- Tb5Mn15B4 (space group P4/mmm, tetragonal): DFT (PBE) lattice constant a 4.134 Å, lattice constant c 20.43 Å
- Pb3ZrHf2O9 (space group P4/mmm, tetragonal): DFT-LDA lattice constant a 4.089 Å, lattice constant c 12.27 Å, density 9.821 g/cm³, mean distance to the nearest neighbour 2.210 Å, shortest distance from Zr to its first shell of neighbours 2.045 Å, longest distance from Zr to its first shell of neighbours 2.065 Å
- TiPt3Si4 (space group Pm, monoclinic), ε_biax = -0.75% in the (001) plane: r2SCAN meta-GGA lattice constant a 5.502 Å, lattice constant b 3.540 Å, lattice constant c 6.242 Å, density 10.18 g/cm³, mean distance to the nearest neighbour 2.444 Å, shortest distance from Si to its first shell of neighbours 2.400 Å
- HfTi3AlN3 (space group P-3m1), -1% uniaxial strain along [0001]: DFT-LDA lattice constant a 3.002 Å, lattice constant c 23.26 Å, density 7.156 g/cm³, mean distance to the nearest neighbour 2.176 Å, shortest distance from N to its first shell of neighbours 2.049 Å, longest distance from N to its first shell of neighbours 2.167 Å
- InAlSb2 (space group P3m1): DFT (PBEsol) lattice constant a 4.483 Å, lattice constant c 21.98 Å, density 5.017 g/cm³, mean distance to the nearest neighbour 2.714 Å
- In3GaSbAs3 (space group Pm, monoclinic): DFT (PBE) lattice constant a 7.184 Å, lattice constant b 4.362 Å, lattice constant c 7.592 Å, density 5.309 g/cm³, mean distance to the nearest neighbour 2.627 Å, β of the conventional cell 90.03 °
- TiTaAl6 (space group Cmmm), +3% biaxial strain in the (010) plane: r2SCAN meta-GGA lattice constant a 5.569 Å, lattice constant b 8.443 Å, lattice constant c 5.572 Å, density 4.953 g/cm³, mean distance to the nearest neighbour 2.784 Å, shortest distance from Ti to its first shell of neighbours 2.784 Å
- SiGe (space group Pmma, orthorhombic): DFT (PBEsol) lattice constant a 3.926 Å, lattice constant b 3.935 Å, lattice constant c 5.552 Å, density 3.900 g/cm³, mean distance to the nearest neighbour 2.388 Å, shortest distance from Ge to its first shell of neighbours 2.407 Å
- Ba2HfPbO6 (space group P4/mmm, tetragonal), under 2.5 GPa: DFT (PBEsol) lattice constant a 4.197 Å, lattice constant c 8.373 Å, density 8.517 g/cm³, mean distance to the nearest neighbour 2.249 Å, mean distance from the Hf site to its 6 nearest neighbours 2.076 Å
- ZrNbRu2Si2 (space group Pm), at 4 GPa: r2SCAN meta-GGA lattice constant a 6.518 Å, lattice constant b 3.729 Å, lattice constant c 11.12 Å, density 8.151 g/cm³, mean distance to the nearest neighbour 2.525 Å, shortest distance from Nb to its first shell of neighbours 2.647 Å
- HfZrCN (space group Pm, monoclinic), under uniaxial strain of +2% in the [010] direction: DFT (PBEsol) lattice constant a 5.588 Å, lattice constant b 3.309 Å, lattice constant c 10.70 Å, density 10.08 g/cm³, mean distance to the nearest neighbour 2.275 Å, shortest distance from C to its first shell of neighbours 2.263 Å
- VCuBr2F (space group P2/m, monoclinic): r2SCAN meta-GGA lattice constant a 4.023 Å, lattice constant b 3.647 Å, lattice constant c 7.161 Å, density 4.762 g/cm³, mean distance to the nearest neighbour 2.333 Å, β of the conventional cell 103.2 °
- Pd2AuIn (space group Fm-3m), at 2.5 GPa: DFT-LDA lattice constant a 6.313 Å, density 13.85 g/cm³, mean distance to the nearest neighbour 2.734 Å, shortest distance from In to its first shell of neighbours 2.734 Å, longest distance from In to its first shell of neighbours 2.734 Å, change in volume -1.311 %
- Cu2InGaS4 (space group I-4, tetragonal), ε_biax = -1% in the (001) plane: DFT (PBE) lattice constant a 5.417 Å, lattice constant c 11.09 Å, density 4.491 g/cm³, mean distance to the nearest neighbour 2.340 Å, shortest distance from Cu to its first shell of neighbours 2.313 Å, longest distance from Cu to its first shell of neighbours 2.325 Å
- NbWMo2Se8 (space group Pmm2, orthorhombic), ε_biax = -0.8% in the (010) plane: PBE+D3(BJ) lattice constant a 3.291 Å, lattice constant b 12.65 Å, lattice constant c 5.700 Å, density 7.699 g/cm³, mean distance to the nearest neighbour 2.534 Å, shortest distance from Mo to its first shell of neighbours 2.529 Å
- Ca5Fe2Cd (space group I4/mcm, tetragonal): DFT (PBE) lattice constant a 7.832 Å, lattice constant c 15.25 Å
- HfZrGe2O8 (space group I-4, tetragonal), ε_biax = -3% in the (001) plane: DFT (PBE) lattice constant a 4.752 Å, lattice constant c 10.95 Å, density 7.292 g/cm³, mean distance to the nearest neighbour 1.825 Å, shortest distance from Zr to its first shell of neighbours 2.099 Å, longest distance from Zr to its first shell of neighbours 2.313 Å
- cubic perovskite barium zirconium oxide, under uniaxial strain of +2.4% in the [111] direction: DFT (PBEsol) lattice constant a 4.207 Å, density 6.173 g/cm³, mean distance to the nearest neighbour 2.271 Å, shortest distance from Zr to its first shell of neighbours 2.103 Å, longest distance from Zr to its first shell of neighbours 2.103 Å, mean transverse strain -0.641 %; vs observed: unstrained BaZrO3 (cubic perovskite, Pm-3m): a = 4.192 Å (powder, 300 K, X-ray diffraction); unstrained BaZrO3 (cubic, Pm-3m): density 6.26 g/cm³ (theoretical (X-ray) density)
- SnGe2SiO8 (space group Cmm2, orthorhombic), ε_biax = +1% in the (001) plane: DFT (PBE) lattice constant a 6.373 Å, lattice constant b 6.499 Å, lattice constant c 5.865 Å, density 5.742 g/cm³, mean distance to the nearest neighbour 1.872 Å, shortest distance from O to its first shell of neighbours 1.824 Å
- HfSn3O8 (space group Fmm2), at 3 GPa: DFT (PBEsol) lattice constant a 6.343 Å, lattice constant b 14.67 Å, lattice constant c 14.58 Å, density 3.244 g/cm³, mean distance to the nearest neighbour 1.903 Å, mean distance from the Hf site to its 4 nearest neighbours 1.900 Å
- C15 ZrZn2 (space group Fd-3m, cubic), under 2 GPa: r2SCAN meta-GGA lattice constant a 7.304 Å, density 7.569 g/cm³, mean distance to the nearest neighbour 2.731 Å, shortest distance from Zn to its first shell of neighbours 2.582 Å, longest distance from Zn to its first shell of neighbours 2.582 Å, change in volume -1.667 %; vs observed: ZrZn2 (cubic, Fd-3m) at ambient pressure: a = 7.396 Å (X-ray diffraction); ZrZn2 (cubic, Fd-3m) at ambient pressure: density 7.16 g/cm³
- GaN (gallium mononitride): DFT (PBE) lattice constant a 3.217 Å, lattice constant c 5.242 Å, density 5.918 g/cm³, mean distance to the nearest neighbour 1.967 Å, shortest distance from Ga to another atom 1.967 Å; vs observed: a = 3.189, c = 5.185 Å (wurtzite, 298 K), density 6.1 g/cm³ (wurtzite, 300 K)
- WReO6 (space group P4/mmm, tetragonal), ε_biax = +1.5% in the (110) plane: DFT (PBE) lattice constant a 3.821 Å, lattice constant c 7.745 Å, density 6.848 g/cm³, mean distance to the nearest neighbour 1.911 Å, shortest distance from W to its first shell of neighbours 1.910 Å, longest distance from W to its first shell of neighbours 1.959 Å
- Si3N2P2 (space group P2_1/m, monoclinic): DFT (PBEsol) lattice constant a 7.471 Å, lattice constant b 3.471 Å, lattice constant c 8.328 Å, density 2.896 g/cm³, mean distance to the nearest neighbour 1.888 Å, β of the conventional cell 112.3 °
- ScAlO3 (scandium orthoaluminate) (space group R3c, rhombohedral), under uniaxial strain of +1.2% in the [11-20] direction: DFT (PBE) lattice constant a 5.109 Å, lattice constant c 13.29 Å, density 3.945 g/cm³, mean distance to the nearest neighbour 1.930 Å, shortest distance from Al to its first shell of neighbours 1.888 Å, longest distance from Al to its first shell of neighbours 2.008 Å; vs observed: unstrained ScAlO3 (perovskite, Pnma): density 4.28 g/cm³
- Gd2Mn12As3P4 (space group P-6): PBE+U lattice constant a 9.679 Å, lattice constant c 3.561 Å
- cubic perovskite KPbBr3 (space group Pm-3m): DFT (PBEsol) lattice constant a 5.863 Å, density 4.005 g/cm³, mean distance to the nearest neighbour 3.174 Å
- Ta4N5 (space group I4/m, tetragonal): DFT (PBE) lattice constant a 6.892 Å, lattice constant c 4.295 Å, density 12.92 g/cm³, mean distance to the nearest neighbour 2.117 Å; vs observed: a = 6.84, c = 4.241 Å (tetragonal)
- YbScSi2 (space group Amm2), +1.5% biaxial strain in the (100) plane: DFT (PBE) lattice constant a 3.722 Å, lattice constant b 4.277 Å, lattice constant c 10.54 Å, density 5.426 g/cm³, mean distance to the nearest neighbour 2.668 Å, shortest distance from Si to its first shell of neighbours 2.429 Å
- Tm4FeS6Se (space group Cm, monoclinic): DFT (PBE) lattice constant a 12.39 Å, lattice constant b 3.787 Å, lattice constant c 11.28 Å, β of the conventional cell 104.9 °
- CaFCl (space group P4/nmm), -1.5% biaxial strain in the (001) plane: DFT-LDA lattice constant a 3.723 Å, lattice constant c 6.765 Å, density 3.348 g/cm³, mean distance to the nearest neighbour 2.473 Å, shortest distance from F to its first shell of neighbours 2.285 Å, longest distance from F to its first shell of neighbours 2.285 Å; vs observed: unstrained CaFCl (PbFCl type, P4/nmm): a = 3.9 Å
- W3MoSe8 (space group Pmm2, orthorhombic), under uniaxial strain of +3% in the [010] direction: PBE+D3(BJ) lattice constant a 3.276 Å, lattice constant b 13.16 Å, lattice constant c 5.675 Å, density 8.684 g/cm³, mean distance to the nearest neighbour 2.536 Å, shortest distance from W to its first shell of neighbours 2.532 Å